Calculated properties

1. manganese silicide (MnSi₂) in Fm3̄m: PBEsol+SOC net magnetization 0.56 μ_B/atom
2. Al₅N₂PAs₂ in R3m: DFT-PBEsol lowest zone-center optical phonon frequency (negative if imaginary) 50.97 cm⁻¹
3. tetragonal PbTiO3 in P4mm, +2% biaxial strain in the (100) plane: DFT-r2SCAN (remark: without LO-TO splitting) ω_max(Γ) 759 cm⁻¹ [measured: unstrained PbTiO3 (tetragonal perovskite, P4mm): highest zone-centre phonon 626.8 cm⁻¹ (ceramic, 300 K, unpolarised Raman)]
4. Na₂BiSbSe₄ in P2/m: DFT-PBEsol formation energy -0.68 eV/atom
5. Sc-Co-Al compound Sc₂Co₃Al in R3̄m: DFT-PBEsol lowest zone-center optical phonon frequency (negative if imaginary) 82.55 cm⁻¹
6. Rb2CdF2I2 in I4/mmm, -1.5% biaxial strain in the (001) plane: DFT-r2SCAN (remark: without LO-TO splitting) ω_max(Γ) 228 cm⁻¹
7. Ti-Pt-Li compound Ti₄PtLi in P4/mmm, -2.4% biaxial strain in the (110) plane: DFT-r2SCAN density of states N(E) averaged over approximately EF ± 0.2 eV 0.532 states/eV per atom, energy difference ΔE with respect to the unstrained lattice 8.688 meV per atom, direction-averaged in-plane stress σip (positive for tension) -3.620 GPa
8. Sc-Pt-Ga compound Sc₂PtGa₃ in P3m1: DFT-r2SCAN average volume per atom 17.9 Å³/atom